DFT results

wurtzite cadmium selenide [P6_3mc] by DFT (r2SCAN) => calculated electronic band gap 1.1 eV [experiment: band gap 1.8 eV (0 K)]
monoclinic VNbO4 [P2/m] by DFT (PBE) (remark: not the ground state) => average volume per atom 11 A^3/atom
monoclinic ordered Hf0.5Zr0.5O2 [P2_1/c] by DFT (PBEsol) => E − E(Pmmn) 34.25 meV per atom
PtNiGeSi [Pmn21], +3% uniaxial strain along [010] by PET-OMat-S (machine-learned potential) => average volume per atom 15 A^3/atom
cubic SnPd2Li [Fm-3m] by BLYP => bulk modulus 84 GPa
tetragonal ordered CsBr0.5I0.5 [P4/mmm], -1% (001) biaxial strain by DFT (PBE) => strain perpendicular to the (001) plane 0.402 %
rhombohedral VNb2TaN4 [R3m], under 1.5 GPa by DFT (PBE) => volumetric change -0.504 %
orthorhombic NbScSi2 [Pmn2_1] by PET-MAD-S 1.6 (machine-learned potential) => average volume per atom 16 A^3/atom
wurtzite aluminum nitride by PBE0 => calculated electronic band gap 6.3 eV [experiment: band gap 6.2 eV (wurtzite, 298 K)]
tetragonal ZrFe2Si2 [I4/mmm] by MACE-MPA-0 (machine-learned potential) => average volume per atom 14 A^3/atom
cubic BiRbO3 [Pm-3m], under uniaxial strain of -2.4% in the [110] direction by DFT (PBEsol) => D_calc 7.424 g/cm^3, mean nearest-neighbour (NN) spacing 2.286 angstrom, distance from bismuth to the closest atom in its first coordination shell 2.118 angstrom, largest Bi–ligand distance in the first coordination shell 2.136 angstrom, ⟨ε⊥⟩ 0.613 %
ZrSi2-type hafnium disilicide by DFT (PBEsol) => density of states N(E) averaged over approximately EF ± 0.2 eV 0.228 states/eV per atom, modulus of rigidity (Hill average) 101.9 GPa, Young's modulus E in the Hill approximation 245.6 GPa, Poisson's ratio (Voigt–Reuss–Hill average) 0.205, polycrystalline longitudinal elastic wave velocity vl 5.795 km/s, aggregate shear-wave velocity VS 3.528 km/s
tetragonal InSc2YN4 [I-4m2] by DFT (PBEsol) => elastic constant C13 113.9 GPa, elastic constant C33 344.1 GPa, elastic constant C44 134.8 GPa, Poisson's ratio (Voigt–Reuss–Hill average) 0.227, polycrystalline longitudinal elastic wave velocity vl 7.782 km/s, aggregate shear-wave velocity VS 4.626 km/s
trigonal ZnCdSSe [P3m1], under 1 GPa by HSE06@PBE => calculated smallest valence-to-conduction band gap at the same k-point 1.571 eV [experiment: Cd0.5Zn0.5S0.5Se0.5 (wurtzite, P63mc): band gap 2.45 eV (film, 300 K, optical transmission)]
cubic zirconium mononitride by DFT (PBE) => ΔEf -1.8 eV per atom [experiment: formation enthalpy -365.3 kJ/mol (298 K, NIST-JANAF thermochemical tables)]
monoclinic zirconium oxide, under uniaxial strain of +1% in the [001] direction by DFT-LDA => lattice parameter a 5.096 angstrom, b 5.170 angstrom, unit-cell edge length c 5.296 angstrom, D_calc 5.951 g/cm^3, mean nearest-neighbour (NN) spacing 2.072 angstrom, distance from zirconium to the closest atom in its first coordination shell 2.039 angstrom [experiment: ZrO2 (P21/c): a = 5.147, b = 5.205, c = 5.319 Å (powder XRD, on the paper's own axes); unstrained ZrO2 (α, monoclinic, P21/c): density 5.68 g/cm³ (293 K)]
monoclinic SnIn3 [Cm] by DFT (PBE) (remark: doubtful: it includes the strain energy of another functional's geometry) => ΔEf 0.1 eV per atom
trigonal Ga2InSb3 [P3m1] by PET-OMat-S (machine-learned potential) => ΔEf -0.1 eV per atom
delafossite CuInO2 [R-3m] by PBEsol+D3(BJ) => calculated electronic band gap 0.4 eV
orthorhombic AlGa4As4Sb [Imm2], under uniaxial strain of -1.2% in the [001] direction by DFT (PBE) => lattice parameter a 4.151 angstrom, b 4.152 angstrom, unit-cell edge length c 28.73 angstrom, D_calc 4.878 g/cm^3, mean nearest-neighbour (NN) spacing 2.511 angstrom, distance from antimony to the closest atom in its first coordination shell 2.625 angstrom
cubic Cu2Co [Fm-3m] by WC => average volume per atom 13 A^3/atom
hexagonal MoHfS4 [P-6m2] by PBE+D3(BJ) (remark: doubtful) => density of states N(E) averaged over approximately EF ± 0.2 eV 0.140 states/eV per atom
tetragonal BiMn2SrO6 [I4mm], ISPIN = 1 by DFT (PBEsol) => lattice parameter a 5.489 angstrom, unit-cell edge length c 7.261 angstrom, D_calc 7.627 g/cm^3, mean nearest-neighbour (NN) spacing 1.983 angstrom
rhombohedral CdY2P2Br2 [R3m] by DFT-LDA => average volume per atom 27 A^3/atom